Simulation summary

compound & symmetry & system & method & result & expt. \\
\hline
HfTiNi$_{2}$W$_{2}$ & Imm2, #44 & - & DFT-PBEsol & lowest Γ-point phonon frequency excluding acoustic modes (imaginary reported as negative) 31.81 1/cm & - \\
zinc-blende GaSb & - & +1.6% isotropic strain within the (111) plane & DFT-PBEsol & lowest Γ-point phonon frequency excluding acoustic modes (imaginary reported as negative) 211.7 1/cm; lattice thermal conductivity (κ$_{xx}$ + κ$_{yy}$ + κ$_{zz}$)/3 at 300 K 28.46 W/(m·K); lattice contribution to the thermal conductivity normal to the c axis at 300 K 27.84 W/(m·K); c-axis phonon thermal conductivity κ$_{ph}$ at T = 300 K 29.70 W/(m·K); κ$_{l}$,avg (300 K, no isotope scattering) 29.13 W/(m·K) & unstrained GaSb (F-43m): thermal conductivity 40 W/(m K) (300 K); unstrained GaSb (zincblende, F-43m): thermal conductivity 0.33 W/(cm K) \\
β-InSe & - & +1% strain along [11$\bar{2}$0], no Poisson relaxation & DFT (LDA) & lowest Γ-point phonon frequency excluding acoustic modes (imaginary reported as negative) 14.87 1/cm & - \\
AlBr$_{2}$I & Cmcm, #63 & - & DFT-PBEsol & lowest Γ-point phonon frequency excluding acoustic modes (imaginary reported as negative) -61.14 1/cm & - \\
TiPtAl & P6$_{3}$/mmc, #194 & - & HISS & lowest Γ-point phonon frequency excluding acoustic modes (imaginary reported as negative) 90.21 1/cm & - \\
CaLuRh2 & P4/mmm & - & PET-OMat-S (machine-learned potential) & lowest Γ-point phonon frequency excluding acoustic modes (imaginary reported as negative) 94.56 1/cm & - \\
B3 ZnO & - & under uniaxial strain of +1.2% in the [001] direction & DFT-PBEsol & lowest Γ-point phonon frequency excluding acoustic modes (imaginary reported as negative) 380.8 1/cm & - \\
SnBiTe$_{3}$ & R$\bar{3}$, #148 & - & HSE06+D3(BJ) & lowest Γ-point phonon frequency excluding acoustic modes (imaginary reported as negative) 31.89 1/cm & - \\